First-principles data

Zr2NiP (P21/m), (111) surface, no spin
functional: r²SCAN
surface energy: 1.74 J/m2

ThCr2Si2-type BaNi<sub>2</sub>As<sub>2</sub>
functional: r2SCAN+rVV10
magnetic moment: 0.00 μB/atom

RbNaTiO3 (C2/c)
functional: HSE06
computed least direct gap: 5.44 eV
computed band gap with spin-orbit coupling: 5.38 eV
density: 3.77 g/cm³
energy above competing phases: -12 meV/atom

DyMn<sub>2</sub>Si<sub>2</sub> (I4/mmm, #139)
functional: r²SCAN
remark: 4f levels left out
computed band gap: 0.00 eV

elpasolite-type K<sub>2</sub>NaGaF<sub>6</sub>
functional: r²SCAN
bulk modulus: 53 GPa
expt.: bulk modulus 51.3 GPa

CuBSeS(20-1) surface (Cc, #9)
functional: r2SCAN+rVV10
surface energy: 0.51 J/m2

SrPrAl<sub>3</sub>O<sub>7</sub> (Cmm2, #35)
functional: r²SCAN
volume: 13.4 Å³/atom

Cu<sub>2</sub>FeSiSe<sub>4</sub> (Pmn2<sub>1</sub>, #31)
functional: HSE06
computed least direct gap: 2.14 eV

K<sub>3</sub>Cd<sub>2</sub>SbO<sub>6</sub> (C2/m, #12)
functional: an optimally tuned hybrid with spin-orbit coupling
computed band gap: 4.08 eV

Mg<sub>3</sub>Ga<sub>2</sub>S<sub>6</sub>(01-12) surface (R3, #146)
functional: r2SCAN+rVV10
surface energy: 0.68 J/m2

ScIn3S6 (R3)
functional: HSE06
complexity factor of the holes in HSE06: 3.4
hole mass in HSE06, in the lightest direction: 1.22 mₑ
hole mass in HSE06, in the heaviest direction: 1.23 mₑ
least vertical distance from the holes' band to the next, near its edge, in HSE06: 0.04 eV
assured complexity factor of the holes in HSE06: 3.4
assured density-of-states mass of the holes in HSE06: 2.75 mₑ

Mg<sub>4</sub>TeSe<sub>2</sub>S (P-4m2, #115)
functional: DD-r2SCANH with spin-orbit coupling
computed band gap: 3.68 eV

MgRh<sub>6</sub>As<sub>4</sub> (P-6m2, #187)
functional: r²SCAN
density: 9.37 g/cm³
energy above competing phases: 24 meV/atom
cohesive energy: 4.74 eV/atom
states at Fermi level: 0.44 per eV per atom

Sr<sub>16</sub>V<sub>8</sub>O<sub>31</sub> (P1, #1)
functional: r2SCAN+U
density: 5.12 g/cm³

Nd2MgSb4 (P-4m2)
functional: r²SCAN
resistivity at 300 K: 40.3 μΩ cm

chalcopyrite CdGeP<sub>2</sub>
functional: r2SCAN+rVV10
lattice thermal conductivity along a at 300 K by the Boltzmann equation in r2SCAN: 14.24 W/(m K)
lattice thermal conductivity along b at 300 K by the Boltzmann equation in r2SCAN: 14.24 W/(m K)
lattice thermal conductivity along c at 300 K by the Boltzmann equation in r2SCAN: 13.61 W/(m K)
free path beyond which half of the heat is carried at 300 K by the Boltzmann equation in r2SCAN: 324.5 nm
mean lattice thermal conductivity with one isotope of each element at 300 K by the Boltzmann equation in r2SCAN: 14.55 W/(m K)
share of the heat-carrying phonons' scattering that is by four-phonon collisions at 300 K by the Boltzmann equation in r2SCAN: 12.4 %
expt.: thermal conductivity 0.11 W/(cm K) (polycrystal, 298.2 K, n-type, stoichiometric), thermal conductivity 11 W/(m K) (298 K)

MgGa<sub>2</sub>Se<sub>2</sub>S<sub>2</sub> (R-3m, #166)
functional: r2SCAN+rVV10
bulk modulus: 39 GPa

CuInTe<sub>2</sub> (I-42d, #122)
functional: r2SCAN+rVV10
volume: 29.8 Å³/atom
expt.: volume 29.33 Å³/atom (diffraction)

Tc<sub>2</sub>N(0001) surface (P6<sub>3</sub>/mmc, #194)
functional: r²SCAN
work function: 5.75 eV

ZrSnTe<sub>4</sub> (P2/m, #10)
functional: r²SCAN
shear modulus: 9 GPa
Young's modulus: 22 GPa

Sc2Ge2O7 (P21/m)
functional: HSE06
computed band gap: 5.47 eV

double perovskite LiLa<sub>2</sub>TaO<sub>6</sub>
functional: MPB, on r2SCAN with the gap of HSE06
shortest wavelength at which a waveguide's dispersion is anomalous: 564 nm

Cu<sub>2</sub>HgSnTeS<sub>3</sub> (Cm, #8)
functional: HSE06
computed band gap: 0.63 eV

LaPd<sub>2</sub>Al<sub>2</sub> (P4/nmm, #129)
functional: r²SCAN
density: 6.83 g/cm³
energy above competing phases: 0 meV/atom
cohesive energy: 4.75 eV/atom
states at Fermi level: 0.71 per eV per atom